Computed values

PBE+D3(BJ) gives triclinic NbMoWS₆ (P1) a cell length a of 5.562 Å, a length of lattice vector b of 5.562 Å, a lattice parameter c of 6.152 Å, a ρ of 5.969 g/cm³, an average nearest-neighbor distance ⟨dNN⟩ of 2.409 Å and an average spacing between neighboring layers of 5.867 Å.
PBE+D3(BJ) predicts that substitutional Nb on the W site (NbW) in hexagonal WMoS₂Se₂ (P6̄m2) (1/4 substitution) has a cell length a of 3.236 Å, a lattice parameter c of 12.29 Å, a mean dopant–neighbour distance over the 6 closest atoms of 2.450 Å and a change in cell volume per atom of 0.330 %.
DFT-r2SCAN predicts that substitutional N on the C site (N_C) (next to 4 Hf and 2 V) in orthorhombic VHf₂NbC₄ (Pmmm) (25% N doping) has a cell length a of 3.149 Å, a length of lattice vector b of 4.508 Å, a lattice parameter c of 6.287 Å, a mean dopant–neighbour distance over the 6 closest atoms of 2.221 Å and a change in cell volume per atom of -1.432 %.
DFT-PBE gives substitutional Au on the Mg site (AuMg) in tetragonal MgZnO₂ (P4̄m2) (25% Au doping) a cell length a of 3.351 Å, a lattice parameter c of 4.545 Å, a mean dopant–neighbour distance over the 4 closest atoms of 2.259 Å and a change in cell volume per atom of 3.983 %.
PBE+D3(BJ) predicts that monoclinic HfVS₄ (P2/m) has a cell length a of 5.583 Å, a length of lattice vector b of 3.416 Å, a lattice parameter c of 5.934 Å, a ρ of 5.249 g/cm³, an average nearest-neighbor distance ⟨dNN⟩ of 2.416 Å and a lattice angle β of the conventional cell of 90.13 degrees.
DFT-PBE predicts that substitutional Ga on the Si site (GaSi) in thortveitite-type Sc₂Si₂O₇ (1/6 substitution) has a cell length a of 6.480 Å, a length of lattice vector b of 8.711 Å, a lattice parameter c of 4.839 Å, a mean dopant–neighbour distance over the 4 closest atoms of 1.841 Å and a change in cell volume per atom of 2.547 %.
DFT-PBEsol predicts that Al8C3Si3 (P1) has a cell length a of 3.485 Å, a length of lattice vector b of 6.253 Å and a lattice parameter c of 9.752 Å.
DFT-PBEsol predicts that trigonal InAl₃N₄ (P3m1) has a cell length a of 3.207 Å, a lattice parameter c of 10.46 Å, a ρ of 4.488 g/cm³, an average nearest-neighbor distance ⟨dNN⟩ of 1.914 Å and an average distance from In to its 4 nearest neighbors of 2.096 Å.
DFT-PBEsol predicts that substitutional S on the Cl site (SCl) in rock-salt LiCl (1/27 substitution) has a cell length a of 5.076 Å, a mean dopant–neighbour distance over the 6 closest atoms of 2.550 Å and a change in cell volume per atom of 0.196 %.
When Ni20B6Sn3 (Fm-3m) is measured, a = 10.598 Å (diffraction). DFT-r2SCAN predicts that cubic Ni₂₀B₆Sn₃ (Fm3̄m) has a cell length a of 10.59 Å.
DFT-PBEsol predicts that tetragonal IrPd₂NiGe₂ (P4̄m2) has a cell length a of 3.673 Å, a lattice parameter c of 6.356 Å, a ρ of 11.80 g/cm³, an average nearest-neighbor distance ⟨dNN⟩ of 2.423 Å and a minimum atomic pair distance r_min of 2.420 Å.
DFT-r2SCAN predicts that orthorhombic NiIrSi₂ (Pmn2₁) has a cell length a of 3.449 Å, a length of lattice vector b of 5.230 Å, a lattice parameter c of 5.889 Å, a ρ of 9.601 g/cm³, an average nearest-neighbor distance ⟨dNN⟩ of 2.351 Å and a minimum atomic pair distance r_min of 2.345 Å.
DFT-PBEsol predicts that orthorhombic AgAuPdSn (Pmn2₁) has a cell length a of 4.671 Å, a length of lattice vector b of 5.028 Å, a lattice parameter c of 5.875 Å, a ρ of 12.75 g/cm³, an average nearest-neighbor distance ⟨dNN⟩ of 2.854 Å and a minimum atomic pair distance r_min of 2.848 Å.
As measured, OsSbSe (P21/c) has a density of 10.89 g/cm³ (arsenopyrite type, 298 K, X-ray density). DFT-PBEsol predicts that monoclinic OsSbSe (P2₁/c) has a cell length a of 6.382 Å, a length of lattice vector b of 6.307 Å, a lattice parameter c of 6.424 Å, a ρ of 10.91 g/cm³, an average nearest-neighbor distance ⟨dNN⟩ of 2.506 Å and a lattice angle β of the conventional cell of 113.0 degrees.
In experiments on SrHg (Pm-3m), a = 3.93 Å (CsCl type). DFT-PBE gives cubic SrHg (Pm3̄m) a cell length a of 4.017 Å, a ρ of 7.383 g/cm³, an average nearest-neighbor distance ⟨dNN⟩ of 3.479 Å and an average distance from Hg to its 8 nearest neighbors of 3.479 Å.
DFT-PBE gives substitutional W on the In site (WIn) (site 3 of 3) in rhombohedral In₃GaO₆ (R3) (1/12 substitution) a cell length a of 5.485 Å, a lattice parameter c of 14.52 Å, a mean dopant–neighbour distance over the 6 closest atoms of 2.026 Å and a change in cell volume per atom of 1.615 %.
DFT-PBEsol predicts that O substituting for C (next to 6 Ta) in TaNbCN (P3m1) (1 in 8) has a cell length a of 3.099 Å, a lattice parameter c of 10.54 Å, a mean dopant–neighbour distance over the 6 closest atoms of 2.262 Å and a change in cell volume per atom of 0.032 %.
DFT (LDA) gives trigonal Al₅BN₄P₂ (P3m1) a cell length a of 3.175 Å and a lattice parameter c of 16.19 Å.
DFT-PBE predicts that monoclinic Ta₂O₂F₃ (C2/c) has a cell length a of 13.11 Å, a length of lattice vector b of 5.244 Å and a lattice parameter c of 5.756 Å.
DFT (LDA) gives substitutional Te on the S site (TeS) (site 4 of 4) in a sheet of Mo₃S₄Se₂ (1/12 substitution) a cell length a of 3.177 Å, a length of lattice vector b of 16.50 Å, a z_max − z_min of the atomic positions of 3.645 Å, a mean dopant–neighbour distance over the 3 closest atoms of 2.681 Å and an areal strain based on area per atom of 1.007 %.
PBE+D3(BJ) gives Cl substituting for Se (site 1 of 6) in TiSnPtSe6 (P3m1) (1 in 24) a cell length a of 3.711 Å, a lattice parameter c of 16.88 Å, a mean dopant–neighbour distance over the 3 closest atoms of 2.765 Å and a change in cell volume per atom of 0.634 %.
DFT-PBE gives substitutional S on the N site (SN) (site 2 of 2) in β-Ge₃N₄ (1/16 substitution) a cell length a of 8.308 Å, a lattice parameter c of 3.198 Å, a mean dopant–neighbour distance over the 3 closest atoms of 2.327 Å and a change in cell volume per atom of 4.746 %.
DFT-PBEsol predicts that Sb substituting for P in wurtzite AlP (P63mc) (1 in 18) has a cell length a of 3.890 Å, a lattice parameter c of 6.389 Å, a mean dopant–neighbour distance over the 4 closest atoms of 2.580 Å and a change in cell volume per atom of 1.943 %.
In experiments on W (Im-3m), a = 3.158 Å (bcc, 293 K). DFT-r2SCAN predicts that W (Im-3m) has a cell length a of 3.173 Å, an average nearest-neighbor distance ⟨dNN⟩ of 2.748 Å and an average distance from W to its 8 nearest neighbors of 2.748 Å.
DFT-r2SCAN gives Ag substituting for Cu (site 1 of 5) in NiCu9 (P-6m2) (11.1% Ag) a cell length a of 2.575 Å, a lattice parameter c of 21.00 Å, a mean dopant–neighbour distance over the 12 closest atoms of 2.672 Å and a change in cell volume per atom of 6.107 %.
In experiments on Th (Fm-3m), a = 5.085 Å (α, cF4, 298 K) and the density is 11.66 g/cm³ (cubic, single crystal, 298 K). DFT-r2SCAN gives fcc Th a cell length a of 5.041 Å, a ρ of 12.03 g/cm³, an average nearest-neighbor distance ⟨dNN⟩ of 3.564 Å and an average distance from Th to its 12 nearest neighbors of 3.564 Å.
In experiments on WCo3 (P63/mmc), a = 5.12, c = 4.116 Å (quoted from experiment). DFT-PBE gives D019 WCo₃ (P6₃/mmc) a cell length a of 5.106 Å, a lattice parameter c of 4.093 Å, a ρ of 12.96 g/cm³, an average nearest-neighbor distance ⟨dNN⟩ of 2.497 Å and a minimum atomic pair distance r_min of 2.481 Å.
DFT-PBEsol gives substitutional F on the O site (FO) (next to 2 Hf) in tetragonal Ba₂HfZrO₆ (P4/mmm) (1/18 substitution) a cell length a of 5.902 Å, a lattice parameter c of 4.194 Å, a mean dopant–neighbour distance over the 2 closest atoms of 2.215 Å and a change in cell volume per atom of 0.555 %.
r2SCAN+D3(BJ) predicts that substitutional Bi on the Se site (BiSe) in hexagonal TaWS₂Se₂ (P6̄m2) (1/8 substitution) has a cell length a of 3.307 Å, a lattice parameter c of 12.82 Å, a mean dopant–neighbour distance over the 3 closest atoms of 2.916 Å and a change in cell volume per atom of 1.513 %.
DFT-PBE predicts that substitutional In on the Sn site (InSn) in cubic Ba₂TiSnO₆ (Fm3̄m) (1/4 substitution) has a cell length a of 8.229 Å, a mean dopant–neighbour distance over the 6 closest atoms of 2.179 Å and a change in cell volume per atom of 1.163 %.
DFT-PBE predicts that monoclinic Si₂GeSn (Cm) has a cell length a of 15.35 Å, a length of lattice vector b of 4.111 Å and a lattice parameter c of 9.815 Å.
DFT-PBEsol predicts that Li4Rh2ZnPb (R3m) has a cell length a of 4.333 Å and a lattice parameter c of 21.16 Å.